Calculations on NiV₂O₆ (space group C2/m) (element: Li) with r2SCAN+U yield a computed bandgap of the Li-filled structure of 1.60 eV.
With r2SCANh, we obtain for Cd₇TlP₁₆ (space group P1) a bandgap calculated with spin–orbit coupling (SOC) of 1.17 eV, a ρ of 4.36 g/cm^3 and an energy above the convex hull of competing phases of 39 meV/atom.
With r2SCAN+rVV10, we obtain for CsSi (space group C2/c) a ΔE_f of -0.18 eV atom⁻¹.
With DFT-r2SCAN, we obtain for LaNiN₃ (space group C2/m) a magnetization M of 0.00 μB per atom.
Calculations on Pt₃BiSb₂ (space group Cmcm) with DFT-PBEsol yield a bulk modulus B of 134 GPa.
Calculations on TaMo3N6 (space group P63/mcm) (face: (0 0 1), rich: N) with DFT-r2SCAN yield an E_surf of the energetically preferred (001) termination in the N-rich limit of 2.26 J m-2 and a Φ of the (001) surface (lowest-energy termination, N-rich limit) of 3.51 eV.
With HSEsol, we obtain for CaZnGa₄O₈ (space group F4̄3m) a cell volume per atom of 10.8 Å^3/atom.
Calculations on Er₂O₂(CN₂) (space group P3̄m1) with PBE0 (remark: 4f levels left out) yield a PBE0 band gap of 5.97 eV.
With HSE06+D3, we obtain for stannite Cu₂CdGeTe₄ a computed smallest direct gap of 0.90 eV, a bandgap calculated with spin–orbit coupling (SOC) of 0.58 eV, a ρ of 6.24 g/cm^3 and an energy above the convex hull of competing phases of -5 meV/atom. As measured, it has a density of 6.12 g/cm³ (stannite, 300 K, X-ray).
Calculations on Sc2SbTe (space group R-3m) with DFT-r2SCAN yield a ΔE_f of -1.24 eV atom⁻¹.
With DFT-r2SCAN, we obtain for MgVN2 (space group P2/c) a magnetization M of 0.00 μB per atom.
With DFT-HSE06, we obtain for Ga₂AlSe₂S₂ (space group R3̄m) a computed smallest direct gap of 2.55 eV.
With DFT-r2SCAN, we obtain for MgPtO₂(OH)₂ (space group C2/c) an elongation of the equilibrium morphology of 1.28, an equilibrium crystal shape (ECS) flatness of 2.79, a relative area of the most exposed facet family in the Wulff construction of 54 %, an average surface energy of the equilibrium crystal shape of 0.77 J m-2, a formation energy of a 5 nm nanoparticle of -1.373 eV atom⁻¹ and an equilibrium morphology sphericity of 0.74.
With DFT-r2SCAN, we obtain for L12 LaPd3 (space group Pm-3m) a cell volume per atom of 18.6 Å^3/atom. Experiment gives it a volume of 18.89 Å³/atom (diffraction).
Calculations on Fe₅Al₈ (space group I4/m) with DFT-r2SCAN yield a magnetization M of 0.00 μB per atom.
Calculations on LaPI (space group C2/m) with vdW-DF3-opt2 yield a ΔE_f of -1.37 eV atom⁻¹.
Calculations on a phosphorus substitutional on sulfur (PS) in HfS₂ (space group P3̄m1) with the study of a defect (r2SCAN+rVV10, along one configuration coordinate) yield an acceptor emission bandwidth at RT of 0.39 eV and a Huang–Rhys parameter S of the defect center of 19.3.
With r2SCAN+rVV10, we obtain for ThZrBi (space group C2/m) a bulk modulus B of 87 GPa.
With DFT-r2SCAN, we obtain for ScNi₃ (space group P6₃/mmc) a cell volume per atom of 12.6 Å^3/atom.
Calculations on CaBe₄SnO₇ (space group P6₃mc) with r2SCAN+rVV10 yield an elastic shear modulus of 114 GPa and an elastic modulus of 288 GPa.
With r2SCAN+rVV10, we obtain for IrPtB (space group Pnma) a ΔE_f of -0.15 eV atom⁻¹.
With r2SCAN+U, we obtain for NbV₉O₁₀ (space group I4₁/a) a bulk modulus B of 189 GPa.
Calculations on Sr4GeSe2 (space group I-42d) with DFT-r2SCAN yield a ρ of 4.42 g/cm^3, an energy above the convex hull of competing phases of 82 meV/atom and an atomization energy per atom of 3.86 eV atom⁻¹.
Calculations on β-HfNI with DFT-r2SCAN yield a magnetization M of 0.00 μB per atom.